Calculated properties

crystal & symmetry & system & method & result & experiment \\
\hline
ScPb2TaO6 & Amm2 & - & PBEsol & lattice constant a 8.086 Å; lattice constant b 5.762 Å; lattice constant c 5.839 Å & - \\
GeP & - & sheet & PBE & lattice constant a 3.659 Å; lattice constant b 21.47 Å; height between the outermost atoms 4.978 Å & - \\
F4 Pb1 Sn1 & C222₁ & substitutional Sb on the Sn site, 1-in-4 replacement & PBEsol & lattice constant a 7.082 Å; lattice constant b 7.384 Å; lattice constant c 8.047 Å; change in volume per atom -0.444 % & - \\
Cd1 Cl4 Mg1 & C2/m & - & PBE+D3(BJ) & lattice constant a 11.91 Å; lattice constant b 3.727 Å; lattice constant c 6.510 Å & - \\
C1 Ca3 Te1 & Pm3̄m & substitutional As on the Te site, doped with 12.5% arsenic & PBE & lattice constant a 5.004 Å; mean distance from the doped site to its 12 nearest neighbours 3.455 Å; change in volume per atom -1.158 % & - \\
In2GaP2As & P3m1 & - & PBE & lattice constant a 4.167 Å; lattice constant c 10.19 Å & - \\
Mn1 S8 Ta4 & P6₃/mmc & - & PBE & lattice constant a 6.684 Å; lattice constant c 12.46 Å & - \\
A15 V3Sn & Pm-3n & - & r2SCAN & lattice constant a 4.939 Å & a = 4.94 Å (powder) \\
SnSSe & - & sheet & PBEsol & lattice constant a 3.722 Å; lattice constant b 6.433 Å; mean distance to the nearest neighbour 2.617 Å; height between the outermost atoms 3.236 Å; mean distance from Sn to its 6 nearest neighbours 2.637 Å & - \\
O5 Ta2 & Cmmm & - & PBE & lattice constant a 3.866 Å; lattice constant b 13.14 Å; lattice constant c 3.886 Å; density 7.434 g/cm³; mean distance to the nearest neighbour 1.947 Å; mean distance from Ta to its 6 nearest neighbours 2.005 Å & O5 Ta2 (rhombic): density = 8.2 g/cm³ \\
PdSe2 & Pa-3 & P substituting for Se, 1 in 16 & PBE & lattice constant a 6.242 Å; mean distance from the doped site to its 4 nearest neighbours 2.421 Å; change in volume per atom -1.346 % & - \\
Ag1 Ga1 Mg2 S4 & Pmn2₁ & - & PBEsol & lattice constant a 8.003 Å; lattice constant b 6.741 Å; lattice constant c 6.456 Å & - \\
Br3 Cd1 Cs1 & P6₃/mmc & - & r2SCAN & lattice constant a 7.753 Å; lattice constant c 6.764 Å; density 4.575 g/cm³; mean distance to the nearest neighbour 3.009 Å; shortest distance between two atoms 2.792 Å & a = 7.681, c = 6.726 Å (hexagonal), density = 4.77 g/cm³ (hexagonal) \\
CaGa2As2 & R-3m & - & PBE & lattice constant a 4.038 Å; lattice constant c 25.21 Å; density 4.609 g/cm³; mean distance to the nearest neighbour 2.615 Å; shortest distance between two atoms 2.472 Å & CaGa2As2 (trigonal): density = 4.793 g/cm³ (200 K, calculated from X-ray cell) \\
Cd1 Te1 & R3m & substitutional Cl on the Te site, biaxial ε_∥ = +1% on (111), 25% Cl & PBEsol & lattice constant a 4.621 Å; lattice constant c 11.10 Å; mean distance from the doped site to its 4 nearest neighbours 2.785 Å; change in volume per atom -0.740 % & - \\
C2 Ge1 Si1 & Amm2 & substitutional Ga on the Ge site (site 3 of 3), 1-in-8 replacement & rev-vdW-DF2 & lattice constant a 6.729 Å; lattice constant b 6.354 Å; lattice constant c 10.99 Å; mean distance from the doped site to its 3 nearest neighbours 1.905 Å; change in volume per atom 0.076 % & - \\
Cu2 Hg1 Se4 Si1 & I4̄ & - & PBE & lattice constant a 5.730 Å; lattice constant c 11.47 Å & - \\
gamma-Co₂Zn₁₁ & - & substitutional Ga on the Zn site (site 1 of 3), 1-in-22 replacement & PBEsol & lattice constant a 8.800 Å; mean distance from the doped site to its 13 nearest neighbours 2.712 Å; change in volume per atom 0.438 % & - \\
Rh1 Ti2 & I4/mcm & substitutional Ag on the Rh site, doped with 25% silver & r2SCAN & lattice constant a 6.130 Å; lattice constant c 5.322 Å; mean distance from the doped site to its 10 nearest neighbours 2.712 Å; change in volume per atom 0.868 % & - \\
Al1 Ga3 Mg2 O8 & Imm2 & - & LDA & lattice constant a 5.735 Å; lattice constant b 5.824 Å; lattice constant c 8.131 Å & - \\
NiPS3 & C2/m & Bi substituting for S (site 1 of 2), 1 in 18 & PBE+D3(BJ) & lattice constant a 5.790 Å; lattice constant b 10.08 Å; lattice constant c 6.437 Å; mean distance from the doped site to its nearest neighbour 2.696 Å; change in volume per atom 1.499 % & - \\
Mg1 O3 Sn2 & P2₁/m & substitutional Sb on the Mg site, 1-in-4 replacement & PBE & lattice constant a 6.333 Å; lattice constant b 3.822 Å; lattice constant c 9.163 Å; mean distance from the doped site to its 4 nearest neighbours 2.124 Å; change in volume per atom -3.304 % & - \\
Al3 Pt2 & P3̄m1 & - & PBEsol & lattice constant a 4.202 Å; lattice constant c 5.187 Å & a = 4.209 Å (hexagonal) \\
perovskite CdSnO₃ & - & - & PBE & lattice constant a 5.675 Å; lattice constant b 8.037 Å; lattice constant c 5.560 Å; density 7.310 g/cm³; mean distance to the nearest neighbour 2.134 Å; shortest distance between two atoms 2.086 Å & a = 5.575, b = 7.871, c = 5.459 Å (powder, on the paper's own axes), density = 7.615 g/cm³ (perovskite type, X-ray cell volume) \\
C1 Hf4 N1 & Cmmm & substitutional vanadium on the Hf site (next to 1 C and 2 N), doped with 12.5% vanadium & r2SCAN & lattice constant a 7.348 Å; lattice constant b 7.590 Å; lattice constant c 3.249 Å; mean distance from the doped site to its 3 nearest neighbours 2.108 Å; change in volume per atom -3.960 % & - \\
SnSi5Ge6 & Cm & - & PBEsol & lattice constant a 13.23 Å; lattice constant b 3.993 Å; lattice constant c 11.29 Å & - \\
In3AlGaP5 & Cm & - & PBEsol & lattice constant a 20.94 Å; lattice constant b 4.030 Å; lattice constant c 5.713 Å; density 4.268 g/cm³; mean distance to the nearest neighbour 2.417 Å; β of the conventional cell 105.8 ° & - \\
Al3P2As & C222 & - & PBEsol & lattice constant a 5.544 Å; lattice constant b 16.63 Å; lattice constant c 5.545 Å & - \\
ZrMo2 & I41/amd & under -0.8% of biaxial strain in the (001) plane & PBEsol & lattice constant a 5.282 Å; lattice constant c 7.617 Å & - \\
C2 Si1 Ta1 & P3m1 & substitutional As on the C site (next to 3 Si and 1 Ta), doped with 12.5% arsenic & PBEsol & lattice constant a 3.256 Å; lattice constant c 5.629 Å; mean distance from the doped site to its 4 nearest neighbours 2.355 Å; change in volume per atom 6.225 % & - \\
Hf1 S4 Sn1 & P3m1 & substitutional Cl on the S site (site 2 of 4), 1-in-16 replacement & PBE+D3(BJ) & lattice constant a 3.646 Å; lattice constant c 11.68 Å; mean distance from the doped site to its 3 nearest neighbours 2.740 Å; change in volume per atom 0.796 % & - \\
Ta3Ga2 & P4/mbm & - & PBEsol & lattice constant a 6.856 Å; lattice constant c 3.480 Å; density 13.85 g/cm³; mean distance to the nearest neighbour 2.560 Å; shortest distance between two atoms 2.452 Å & - \\